Calculated properties

Calculations on barium metavanadate in P21/c with r2SCAN yield a second-order elastic constant C11 of 74.9 GPa, a second-order elastic constant C12 of 65.1 GPa, a second-order elastic constant C13 of 30.0 GPa, a second-order elastic constant C22 of 158 GPa, a second-order elastic constant C23 of 64.4 GPa and a second-order elastic constant C33 of 168 GPa. Calculations on rubidium silver copper fluoride (Rb2AgCuF6) in Fm-3m with r2SCAN yield a separation of the two highest valence bands in the VBM spin channel of 0.35 eV. Calculations on titanium platinum nitride (Ti3PtN) in Pm-3m with r2SCAN yield a shear elastic modulus of 113 GPa, an elastic modulus of 289 GPa, a Poisson coefficient of 0.28, a ρ of 8.62 g/cm3, a bulk modulus B of 217 GPa and an A^U of 0.24. Calculations on intermetallic LaY2Pd in Pnma with r2SCAN yield a V/N of 30 Å^3/atom. Calculations on LaSiF7 in P21/c with r2SCAN yield a ΔE_f of -3.9 eV per atom. Calculations on Zr2N2Se in P-3m1 with r2SCAN yield a mean Zr Bader volume of 11.6 Å³, a mean N Bader volume of 13.6 Å³ and a mean Se Bader volume of 26.4 Å³. With r2SCAN, we obtain for manganese carbide (Mn7C3) in Pnma an Im ε_inter at ħω = 0.5 eV of 56, an Im ε_inter at ħω = 0.75 eV of 41, an Im ε_inter at ħω = 1 eV of 32, an Im ε_inter at ħω = 1.25 eV of 27, an Im ε_inter at ħω = 1.5 eV of 24 and an Im ε_inter at ħω = 2 eV of 21. Calculations on zirconium manganese boride (ZrMn11B) in P1 with r2SCAN yield a shortest Mn–B distance of 2.27 Å, a shortest Mn–Mn distance of 2.34 Å and a shortest Zr–Mn distance of 2.94 Å. With r2SCAN, we obtain for MgZr2TiC in P4/mmm a number of electrons outside the atoms per formula unit of 0.02. With r2SCAN, we obtain for yttrium tantalum iridium germanide (Y2TaIr4Ge3) in P-4m2 a wavelength of the dip in reflectivity of 520 nm and a dip reflectance of 42 %. Calculations on Tb4SiBr6 in Pbam with r2SCAN+rVV10 yield a V/N of 33 Å^3/atom. Measurements on Tb4SiBr6 (Pbam) find a volume of 33.25 Å³/atom (293 K, diffraction). Calculations on lithium molybdenum sulfide (LiMo6S8) in R-3 with r2SCAN yield a ρλ along the worst axis of 37.5 ×10⁻¹⁶ Ω m².